ScAlIn2O6 (R3) (uniaxially strained by -4.5% along [0001], zero transverse strain) was studied in DFT (PBEsol), where its mean nearest-neighbor separation equals 1.957 Å, its min. Sc–1NN distance equals 2.024 Å and its distance from scandium to the furthest atom in its first coordination sphere equals 2.146 Å.
FeNi3 (P4/mmm) was studied in DFT (r2SCAN), where its D(E) averaged from about 0.2 eV below to about 0.2 eV above EF equals 0.984 states/eV per atom, its mean Fermi speed equals 3.173 10⁵ m/s, its spin polarization near the Fermi level equals -73.77 % and its largest on-site spin moment equals 2.931 Bohr magnetons. When FeNi3 (Pm-3m) is measured, the ordered moment is 3 μB (for Fe, ordered alloy, approximate value, neutron scattering).
InBGe (P6_3/mmc) was studied in PET-OMAD-S (machine-learned potential) (remark: without LO-TO splitting), where its highest optical phonon frequency at Γ equals 692 cm-1.
Within DFT (r2SCAN), a two-dimensional (2D) nanosheet of MoSe2 (molybdenum(IV) selenide) (biaxial in-plane strain ε = +2.25%) is found to have a VBM depth below vacuum of 5.61 eV.
Within DFT (PBEsol), Au3Ag2Sn (C2/m) (-1.2% (001) biaxial strain) is found to have a D(E) averaged from about 0.2 eV below to about 0.2 eV above EF of 0.215 states/eV per atom and an average in-plane stress (tensile positive) of -3.065 GPa.
Within DFT (PBEsol), Ga3AsSb2 (I-4m2) is found to have a mean atomic volume of 26.5 Å3/atom.
Pb4SnTe5 (I4/mmm) was studied in DFT (PBEsol), where its bulk modulus K equals 43 GPa.
Within PBE+D3(BJ), HfOS (hafnium oxysulfide) (P-4m2) is found to have a volumetric mass density of 6.531 g/cc, a mean nearest-neighbor separation of 2.184 Å, a lattice parameter a of 3.653 Å, a length of lattice vector c of 8.633 Å and a Hf-site bond length averaged over the 4 nearest neighbours of 2.184 Å.
Within DFT (PBE), IrPdSi2 (Pmc2_1) is found to have a mean atomic volume of 14.8 Å3/atom.
Within DFT (PBEsol), Bi2RuFeO6 (P4/mmm) is found to have a total magnetic moment per atom of 0.54 μ_B/atom.
Within DFT (PBE), CaRuO2Se (P4/mmm) (15 GPa) (remark: doubtful) is found to have a largest on-site spin moment of 0.265 Bohr magnetons.
Rb2PbSnF6 (P4/mmm) (keeping the Cs2PbSnF6 lattice) was studied in DFT (r2SCAN), where its computed band gap equals 2.47 eV.
Within DFT (PBE), ordered Sn0.75Si0.25O2 (P2/m) (keeping the Sn3GeO8 lattice) is found to have a harmonic mean of the directional hole effective masses of 1.794 mₑ.
trigonal tellurium (P3_221) was studied in DFT (LDA), where its mean atomic volume equals 31.0 Å3/atom. Experiment gives it a volume of 33.77 Å³/atom (diffraction).
Within GW (G₀W₀@PBE), PbSrTi2O6 (P4mm) is found to have a computed band gap of 3.31 eV. Experimentally, Pb0.5Sr0.5TiO3 (alloy) has an optical gap of 3.55 eV (film).
Within DFT (PBE), hexagonal BaVSe3 (P63/mmc) (-3% biaxial strain in the (0001) plane) is found to have a lattice parameter a of 6.805 Å, a length of lattice vector c of 6.124 Å, a volumetric mass density of 5.749 g/cc, a mean nearest-neighbor separation of 2.695 Å, a min. Ba–1NN distance of 3.403 Å and a distance from barium to the furthest atom in its first coordination sphere of 3.619 Å. When unstrained BaVSe3 (P63/mmc) is measured, a = 6.999, c = 5.862 Å (diffraction).